DFT results

- 4H-SiC in P63mc, -0.75% biaxial strain in the (0001) plane: HSE06@PBE calculated smallest valence-to-conduction band gap at the same k-point 4.390 eV; vs lab value: unstrained SiC (cubic, F-43m): smallest direct gap = 6.0 eV (300 K)
- wurtzite BeO in #186, [0001] axis strained by +3%, remaining dimensions unchanged: HSE06@PBE calculated smallest valence-to-conduction band gap at the same k-point 9.114 eV; vs lab value: unstrained BeO (wurtzite, P63mc): band gap = 10.5 eV (approximate value)
- cubic CsPbBr3 in #221, (111) biaxial strain, ε = -1.5%: HSE06@PBE calculated smallest valence-to-conduction band gap at the same k-point 1.865 eV
- Cs2YAgF6 in #225: GGA-PBE calculated smallest valence-to-conduction band gap at the same k-point 3.593 eV
- ordered In0.4Ga0.6As in #160, lattice fixed to that of In2Ga3P5: r2SCAN0 calculated smallest valence-to-conduction band gap at the same k-point 2.076 eV; vs lab value: In0.4Ga0.6As (alloy, F-43m): band gap = 0.9 eV (polycrystal, direct, n-type, extrapolated to 0 K, optical absorption)
- Sn3Si3N8 in P-6: HSE06@PBE calculated smallest valence-to-conduction band gap at the same k-point 2.750 eV
- zinc-blende GaN in F-43m, +0.75% biaxial strain in the (001) plane: GGA-PBE calculated smallest valence-to-conduction band gap at the same k-point 1.450 eV; vs lab value: unstrained GaN (zincblende, F-43m): band gap = 3.23 eV (direct, modulated photoreflectance)
- ordered Zr0.5Ti0.5O2 in #115, pressurized to 12 GPa: GW (G0W0@PBE) calculated smallest valence-to-conduction band gap at the same k-point 4.035 eV; vs lab value: Zr0.5Ti0.5O2 (alloy, Pbcn) at ambient pressure: band gap = 3.65 eV (diffuse reflectance at room temperature)
- ordered Ge0.5Si0.5O2 in #31: HSE06@PBE calculated smallest valence-to-conduction band gap at the same k-point 4.861 eV
- A-type Sc2O3: GW (G0W0@PBEsol) calculated smallest valence-to-conduction band gap at the same k-point 5.794 eV; vs lab value: Sc2O3 (bixbyite, Ia-3): band gap = 6.3 eV
- CuAu-I ordered In0.5Ga0.5As in #115: B3LYP (remark: doubtful: the run may have ended in a false, metastable or unconverged electronic or spin state) calculated smallest valence-to-conduction band gap at the same k-point 0.333 eV; vs lab value: In0.5Ga0.5As (alloy, F-43m): band gap = 0.75 eV
- Sn2SbNbO6 in #38: HSE calculated smallest valence-to-conduction band gap at the same k-point 1.988 eV
- AlBN2 in #189, pressurized to 1 GPa: HSE06@PBE calculated smallest valence-to-conduction band gap at the same k-point 3.844 eV
- PbHfO3 in P4mm: GGA-PBE calculated smallest valence-to-conduction band gap at the same k-point 2.607 eV; vs lab value: PbHfO3 (perovskite, Pbam): band gap = 3.4 eV (optical measurement)
- ordered Mg0.25Hg0.375Zn0.375S in #156, (0001) biaxial strain, ε = -1%: HSE06@PBE calculated smallest valence-to-conduction band gap at the same k-point 1.244 eV
- Cd2ZnS3 in #44, pressurized to 1.5 GPa: HSE06@PBE calculated smallest valence-to-conduction band gap at the same k-point 2.237 eV
- ordered Na0.25Li1.75O in #215, shear strain of +4.5% between the [110] and [001] directions: GGA-PBE calculated smallest valence-to-conduction band gap at the same k-point 4.396 eV
- rutile GeO2, uniaxial [100] strain of -0.8%: GW (G0W0@PBEsol) calculated smallest valence-to-conduction band gap at the same k-point 3.700 eV; vs lab value: unstrained GeO2 (rutile, P42/mnm): band gap = 4.68 eV (10 K, optical absorption)
- LaLuO3 in P3m1, +1.6% biaxial strain in the (0001) plane: AM05 calculated smallest valence-to-conduction band gap at the same k-point 4.324 eV; vs lab value: LaLuO3 (Pnma): optical gap = 5.6 eV (at an unstated temperature, on a single crystal)
- ordered Sr0.5Ba0.5HfO3 in #123: DFT-LDA calculated smallest valence-to-conduction band gap at the same k-point 3.782 eV
- ordered Hf0.5Ti0.5O2 in #4: GGA-PBEsol calculated smallest valence-to-conduction band gap at the same k-point 2.524 eV
- SrPb2Zr3O9 in #38: HSE06@PBE calculated smallest valence-to-conduction band gap at the same k-point 4.503 eV
- ScBCO, sheet, on the lattice of GaBCO: DFT-LDA (remark: doubtful: the gap is so narrow that the bands may be crossed or inverted) calculated smallest valence-to-conduction band gap at the same k-point 0.132 eV
- ordered LuIn0.5Ga0.5O3 in #164, lattice fixed to that of Sc2InGaO6: WC calculated smallest valence-to-conduction band gap at the same k-point 1.426 eV